How well do first-principles methods describe C10H5IO3 (P-1)?

Volume: calculated: r2SCAN+rVV10 11.26 Å³/atom | expt.: 11.69 Å³/atom (100 K, diffraction)